Computed values

AuAg$_7$Hf$_2$ (No. 38)
functional: DFT (LDA)
atomic volume: 17.0 Å³/atom

BaV2F6 (P-31m)
functional: SevenNet-l3i5 (machine-learned potential)
remark: not the ground state
atomic volume: 17.3 Å³/atom

SnGa$_3$Pt$_2$Ba$_2$ (No. 1)
functional: PET-OMAD-S (machine-learned potential)
atomic volume: 23.8 Å³/atom

Rb₂KOCl (Cmcm)
functional: DFT-r2SCAN
atomic volume: 29.0 Å³/atom

Ni2SiO4 (Fd-3m)
functional: DFT-PBEsol
atomic volume: 9.2 Å³/atom
observed: volume 9.30 Å³/atom (296 K, diffraction)

IrScY (No. 189)
functional: MACE-MPA-0 (machine-learned potential)
atomic volume: 22.0 Å³/atom

SrAgGa6 (P4/mmm)
functional: DFT-HSE06
atomic volume: 20.6 Å³/atom

Co$_5$CrWTi (No. 38)
functional: SevenNet-l3i5 (machine-learned potential)
atomic volume: 11.7 Å³/atom

TlK (No. 194)
functional: PET-OMat-S (machine-learned potential)
atomic volume: 41.8 Å³/atom

Ga$_3$NPSb (No. 44)
functional: DFT (LDA)
atomic volume: 18.8 Å³/atom

ZrTiO4 (I-4m2)
functional: DFT-PBEsol
atomic volume: 12.8 Å³/atom

Co2WSiGe (Cmcm)
functional: r2SCAN+rVV10
atomic volume: 12.6 Å³/atom

TaTe$_4$ (No. 124)
functional: MACE-MPA-0 (machine-learned potential)
atomic volume: 29.8 Å³/atom
observed: TaTe4 (P4cc): volume 28.89 Å³/atom (diffraction)

BiSr$_4$Cs$_2$SbO$_{10}$ (No. 12)
functional: DFT-PBEsol
atomic volume: 16.9 Å³/atom

Zn$_2$AuEuGe (No. 42)
functional: MACE-MPA-0 (machine-learned potential)
atomic volume: 20.6 Å³/atom

ordered Cd$_{0.5}$Zn$_{0.5}$Te (No. 156)
functional: DFT-r2SCAN
atomic volume: 31.6 Å³/atom